CdHg3S4 (P-43m) was studied in Stillinger-Weber (force field), where its atomic volume equals 25.1 A^3/atom. Within DFT-HSE06, Co2B (I4/mcm, no. 140) (-0.8% (001) biaxial strain) is found to have an atomic volume of 8.6 A^3/atom. In experiments on unstrained Co2B (I4/mcm), the volume is 8.85 Å³/atom (diffraction). TiPd2 (I4/mmm, no. 139) was studied in DFT (LDA), where its atomic volume equals 14.5 A^3/atom. RhPtNi2Cu4 (Fmm2, no. 42) was studied in DFT-HSE06, where its atomic volume equals 12.7 A^3/atom. Ti6Co4CuAg (I4/mmm, no. 139) was studied in EAM (force field) (remark: doubtful: it relaxed to a cell whose proportions differ from the given one's by over 8%), where its atomic volume equals 15.0 A^3/atom. Ti8CuAgZn2 (I4/mmm, no. 139) was studied in DFT-HSE06, where its atomic volume equals 16.2 A^3/atom. CsCu3SSe (P3m1, no. 156) was studied in DFT-r2SCAN, where its atomic volume equals 28.5 A^3/atom. Sr2AgGa (Amm2) was studied in DFT-PBEsol, where its atomic volume equals 30.2 A^3/atom. ZrSnSSe3 (Cm, no. 8) was studied in PET-OMat-S+D3(BJ) (machine-learned potential), where its atomic volume equals 24.5 A^3/atom. Within SevenNet-0 (machine-learned potential), Ga5P4As (R3m, no. 160) is found to have an atomic volume of 21.4 A^3/atom. B20 RuGe (P213) (-0.5% uniaxial strain along [110]) was studied in DFT-r2SCAN, where its atomic volume equals 14.3 A^3/atom. kesterite Cu2ZnSnS4 (+2% axial strain in the [001] direction) was studied in DFT-r2SCAN, where its atomic volume equals 19.9 A^3/atom. As measured, unstrained Cu2ZnSnS4 (I-4) has a volume of 20.02 Å³/atom (293 K, diffraction). Within PET-MAD-S 1.6+D3(BJ) (machine-learned potential), MgBi2Te4 (R-3m) is found to have an atomic volume of 32.2 A^3/atom. Within HISS, Ag2CdSiSeTe3 (Cm, no. 8) is found to have an atomic volume of 29.8 A^3/atom. Within vdW-DF-C09, KLiMgTe2 (Cm, no. 8) is found to have an atomic volume of 30.9 A^3/atom. TaNi2Si2 (I4/mmm, no. 139) was studied in DFT-PBEsol, where its atomic volume equals 12.6 A^3/atom. Within DFT-PBEsol, AuIn4AlSe8 (P-42m, no. 111) is found to have an atomic volume of 27.1 A^3/atom. Within SevenNet-l3i5 (machine-learned potential), Lu4CS2 (Cmmm, no. 65) is found to have an atomic volume of 21.4 A^3/atom. Pb2ZnO2I2 (C2/m, no. 12) was studied in DFT (LDA), where its atomic volume equals 22.6 A^3/atom. Within DFT (LDA), Sc3CPb (Pm-3m) is found to have an atomic volume of 17.7 A^3/atom. Within DFT-PBEsol, HfCoNiSi3 (R3m, no. 160) (+1% (0001) biaxial strain) is found to have an atomic volume of 14.5 A^3/atom. ZrS (P4/nmm, no. 129) (+2% (001) biaxial strain) was studied in DFT-HSE06, where its atomic volume equals 18.0 A^3/atom. As measured, unstrained ZrS (P4/nmm) has a volume of 19.88 Å³/atom (diffraction). W2V2CN3 (Cmmm, no. 65) was studied in optPBE-vdW, where its atomic volume equals 9.8 A^3/atom. HgZn2CdSSe3 (Cm, no. 8) (-0.75% (001) biaxial strain) was studied in DFT-HSE06, where its atomic volume equals 25.0 A^3/atom.